First-principles data

GaLiO8W2 (space group P2/c), +1.5% shear, axes [001] and [010] | GGA-PBEsol | calculated smallest direct gap: 3.226 eV
moschelite (HgI), +0.75% uniaxial strain parallel to [100] | HSE06@PBE | calculated smallest direct gap: 2.602 eV
CdC6 (space group P6/mmm) | HSE (remark: doubtful: the k-mesh, or the interpolation on it, may be too coarse) | calculated smallest direct gap: 0.260 eV
ScBi2AlO6 (space group R3), +1% biaxial strain in the (0001) plane | HSE | calculated smallest direct gap: 4.284 eV
GeO8Si2Sn (space group Pm) | GGA-PBE | calculated smallest direct gap: 2.063 eV
BiGa2LaO6 (space group P-3m1) | HSE06@PBE | calculated smallest direct gap: 3.964 eV
Mg5O6Zn (space group P2/m), -1.2% uniaxial strain parallel to [001] | r²SCAN | calculated smallest direct gap: 4.409 eV
MoS2Se2W (space group P3m1), (0001) biaxial strain, ε = +2.4% | LDA (VWN) | calculated smallest direct gap: 1.216 eV; vs experimental value: MoS2Se2W (alloy, P63/mmc): optical gap 1.74 eV (nanostructure, UV-Vis absorbance)
ordered W0.5Mo0.5O3 (space group P21), +2.25% uniaxial strain parallel to [100] | HSE06@PBE (remark: doubtful: the cells may differ in a second way, such as a distortion that only some of them made, so their differences needn't come from the stated change) | calculated smallest direct gap: 3.022 eV
Ag2O3 (space group Fdd2), +2.4% uniaxial strain parallel to [001] | HSE06@PBE | calculated smallest direct gap: 1.892 eV
BN2Sb (space group Cm) | r2SCAN+rVV10 (remark: doubtful: the gap is so narrow that the bands may be crossed or inverted) | calculated smallest direct gap: 0.234 eV
monazite-type BiO4P (space group P21/c) | B3LYP | calculated smallest direct gap: 5.834 eV
BiSbSe3 (space group Cc) | GLLB-SC | calculated smallest direct gap: 1.823 eV
Al3AsSb2 (space group P3m1), +4.5% shear, axes [0001] and [1-100] | GGA-PBE | calculated smallest direct gap: 0.335 eV
Sn2Si5Ge7 (space group Imm2), Imm2 order with 48% unlike pairs | GFN1-xTB (tight binding) | calculated smallest direct gap: 0.328 eV
BrGe2N (space group Pmn21) | GLLB-SC | calculated smallest direct gap: 1.613 eV
Ga3AlP3As (space group Amm2), +1.2% uniaxial strain along [100] | PBE0@PBE | calculated smallest direct gap: 2.656 eV
O4TaY (space group P21), (010) biaxial strain, ε = +1% | GGA-PBEsol | calculated smallest direct gap: 3.352 eV; vs experimental value: unstrained O4TaY (C2/c): optical gap 5.0 eV (single crystal, absorption edge from Tauc plots of polarized transmittance)
La2LiO6Ta (space group P21/c), (001) biaxial strain, ε = -2% | GGA-PBEsol | calculated smallest direct gap: 3.958 eV
SnGeO4 (space group F-43m) | LAK | calculated smallest direct gap: 2.938 eV
Li3O4Sb (space group Pmn21) | HSEsol | calculated smallest direct gap: 4.409 eV
cubic ILi, (001) biaxial strain, ε = -3% | GGA-PBE | calculated smallest direct gap: 4.601 eV; vs experimental value: unstrained ILi (Fm-3m): band gap 5.9 eV
beta-N4Si3, +2% (10-10) biaxial strain, out-of-plane dimension fixed | HSE06@PBE | calculated smallest direct gap: 5.686 eV; vs experimental value: unstrained N4Si3 (cubic spinel, Fd-3m): band gap 4.8 eV (powder, soft X-ray absorption and emission spectroscopy)
Al2As2InSb (space group Imm2), -3% uniaxial strain parallel to [001] | HSE | calculated smallest direct gap: 1.177 eV
ordered Sn0.75Ge0.25Se, isolated sheet | GGA-PBE | calculated smallest direct gap: 1.111 eV
YScTi2O7 (space group C2) | GGA-PBEsol | calculated smallest direct gap: 3.833 eV
Bi2GeSb2Te7 (space group P3m1) | optB88-vdW | calculated smallest direct gap: 0.360 eV
Ge3NiPt2Ti3 (space group I-4m2), (001) biaxial strain, ε = +2.4% | GW (G0W0@PBEsol) | calculated smallest direct gap: 0.918 eV
Li8PbO6 (space group R-3) | PBE0 | calculated smallest direct gap: 4.607 eV
ordered Cd0.8Hg0.2Se (space group Imm2), in the Cd4HgS5 lattice | GGA-PBEsol | calculated smallest direct gap: 0.351 eV
Hf3O8Si (space group C2/m), (010) biaxial strain, ε = -1% | HSE06@PBE | calculated smallest direct gap: 4.546 eV
Al2As2GaP (space group P3m1), -1% uniaxial strain parallel to [0001] | GW (G0W0@LDA) | calculated smallest direct gap: 2.000 eV